Calculated properties

PET-OMAD-S (machine-learned potential) gives K2NiF4-type Sr2TiO4 ((110) plane strained biaxially by +1%) an E_strained − E_unstrained of 2.177 meV atom⁻¹ and an avg. in-plane stress (+ = tension) of 2.548 GPa.

HSE06 predicts that zircon-type LuVO4 (I41/amd) (+2.4% biaxial strain in the (001) plane, other dimensions held) has a mean nearest-neighbour distance of 1.809 angstrom, a distance from lutetium to the closest atom in its first coordination shell of 2.337 angstrom and a longest Lu–neighbour distance in the first coordination sphere of 2.409 angstrom.

WC gives gamma-TiCu (P4/nmm) a mean density of states in a window of roughly ±0.2 eV centred on E_F of 0.620 states/eV per atom and a Fermi velocity averaged over the Fermi surface of 3.847 10⁵ m/s.

rVV10 gives Pb2CdO2ICl (Cm) a polycrystalline longitudinal sound velocity of 2.599 km/s, a polycrystalline shear wave velocity of 1.336 km/s and a Debye temperature Θ_D from the average sound velocity of 153.3 K.

PBEsol predicts that ordered AlAs0.25Sb0.75 (P3m1) has a Debye temperature Θ_D from the average sound velocity of 294.1 K.

HSE06+BSE gives CsCaLaBr6 (P312) (remark: doubtful) an E_b^exc of the direct-exciton ground state of 1.916 eV, a lowest dipole-allowed exciton energy of 4.178 eV and a refractive index at 589 nm including excitonic effects of 1.810.

LDA predicts that NbVW2 (Fm-3m) has a lowest optical-branch frequency at the BZ center (negative for an imaginary mode) of 158.8 cm^-1.

r²SCAN predicts that SrMg2Ti2O7 (Imm2) has a lowest optical-branch frequency at the BZ center (negative for an imaginary mode) of -130.5 cm^-1, an average ε_∞ of 4.571 and a n_∞ (orientational average) of 2.138.

PBEsol predicts that Li6AsBi (P-6m2) has a lowest optical-branch frequency at the BZ center (negative for an imaginary mode) of 59.63 cm^-1.

r²SCAN gives K2MgGeS4 (I-42m) an average ε_∞ of 4.010, a n_∞ (orientational average) of 2.002 and a refractive index difference n_e − n_o of 0.122.

r2SCAN+rVV10 predicts that FeIrCu2 (P4mm) (remark: not the ground state) has a calculated bandgap energy of 0.00 eV.

HSE06 predicts that Pb3HgSe2Te2 (R3m) has a calculated bandgap energy of 0.96 eV.

PBEsol gives MnGaSi (I4/mmm) ((001) plane strained biaxially by -2%) a lowest optical-branch frequency at the BZ center (negative for an imaginary mode) of 85.90 cm^-1.

PBEsol gives Ti4ZrN4 (I4/m) a volume per atom of 10.8 Å³ per atom.

PET-OMAD-S (machine-learned potential) predicts that PdAlTe4 (C2/m) (-1.6% biaxial strain in the (001) plane) (remark: without LO-TO splitting) has a highest-frequency Γ mode without LO–TO splitting of 291 cm^-1.

vdW-DF3-opt1 gives HfTe3 (P21/m) a mean density of states in a window of roughly ±0.4 eV centred on E_F of 0.353 states/eV per atom.

PET-OMAD-S (machine-learned potential) predicts that tetragonal Bi2Pd has a C44 of 8.45 GPa, a VRH Poisson's ratio of 0.381, a polycrystalline longitudinal sound velocity of 2.482 km/s, a polycrystalline shear wave velocity of 1.090 km/s and a Debye temperature Θ_D from the average sound velocity of 127.0 K. Experimentally, it has a Debye temperature of 138 K (tetragonal beta phase, single crystal, calorimetric, relaxation calorimetry).

PBEsol predicts that AgInTe2O8 (C2/m) ((001) plane strained biaxially by -1.5%) has a calculated bandgap energy of 0.00 eV.

LDA predicts that Ca2N2S (C2/c) has a volume per atom of 16.4 Å³ per atom.

HSE06 gives ordered In0.6Ga0.4P0.6As0.4 (Imm2) a calculated bandgap energy of 1.17 eV.

GFN1-xTB (tight binding) predicts that Be4CdTe5 (I-4m2) (-1.6% strain applied along the [001] axis) has a lowest optical-branch frequency at the BZ center (negative for an imaginary mode) of 46.91 cm^-1.

HSE06 predicts that BeZn3S4 (P-4m2) has a calculated minimum direct band gap of 3.901 eV.

r²SCAN gives AgSc4Zr (P4/mmm) a formation energy of -0.06 eV/atom.

vdW-DF gives ordered MgSn2S2.5Se0.5 (Pmm2) a reciprocal of the direction-averaged inverse hole effective mass of 0.259 mₑ.

PBEsol gives tetragonal SiS2 (I-42d) (-0.8% biaxial strain in the (110) plane) a volume per atom of 21.5 Å³ per atom. In the lab, unstrained SiS2 (I-42d) shows a volume of 21.34 Å³/atom (diffraction).

r²SCAN gives BaC2 (C2/c) a volume per atom of 23.3 Å³ per atom.

r²SCAN gives Na2ZnSiS2Se2 (Fmm2) an effective mass of electrons of 0.25 mₑ.

r²SCAN predicts that V3MoSi2 (Fmm2) (at the lattice parameters of Ta3MoSi2) (remark: doubtful) has an electron-phonon mass enhancement parameter λ of 1.174 and an electron mean free path at 300 K of 1.007 nm.

r²SCAN predicts that Co2NiPt2Cu (I4/mmm) has a formation energy of -0.11 eV/atom.

SOGGA predicts that CuAlCl4 (I-4) has a lowest optical-branch frequency at the BZ center (negative for an imaginary mode) of 56.90 cm^-1.

SCAN predicts that LaSH (P-6m2) has a reciprocal of the direction-averaged inverse hole effective mass of 0.466 mₑ.

r²SCAN gives HfGe (Fm-3m) an a-axis lattice constant of 5.417 angstrom, a crystal density of 10.49 g cm⁻³, a mean nearest-neighbour distance of 2.708 angstrom and a shortest interatomic distance involving Hf of 2.708 angstrom.